K4Nb6O17 (Pna21): theory against experiment

### Band gap
| source | value | notes |
|---|---|---|
| PBE | 2.83 eV | calculated |
| PBE+D3 | 2.89 eV | calculated |
| PBEsol | 2.88 eV | calculated |
| r2SCANh, on the r2SCAN structure | 4.13 eV | calculated |
| LDA | 2.92 eV | calculated |
| rVV10 | 2.78 eV | calculated |
| r2SCAN+D3 | 3.33 eV | calculated |
| PBE0 | 5.15 eV | calculated |
| r2SCAN | 3.30 eV | calculated |
| LAK | 3.36 eV | calculated |
| r2SCAN0 | 5.52 eV | calculated |
| optB86b-vdW | 2.87 eV | calculated |
| HSE06 | 4.39 eV | calculated |
| optB88-vdW | 2.85 eV | calculated |
| lab | 3.3 eV | - |
| lab | 3.4 eV | layered structure |

### Volume
| source | value | notes |
|---|---|---|
| MS2 | 15.59 Å³/atom | calculated |
| PBE0 | 15.64 Å³/atom | calculated |
| LDA | 14.8 Å³/atom | calculated |
| PBEsol | 15.46 Å³/atom | calculated |
| RPBE | 16.8 Å³/atom | calculated |
| revPBE+D3 | 15.68 Å³/atom | calculated |
| r2SCAN0 | 15.34 Å³/atom | calculated |
| PBE | 16.1 Å³/atom | calculated |
| HSEsol | 15.21 Å³/atom | calculated |
| r2SCAN+D4 | 15.44 Å³/atom | calculated |
| r2SCANh | 15.48 Å³/atom | calculated |
| HSE06 | 15.65 Å³/atom | calculated |
| revPBE | 16.67 Å³/atom | calculated |
| r2SCAN | 15.58 Å³/atom | calculated |
| lab | 15.55 Å³/atom | diffraction |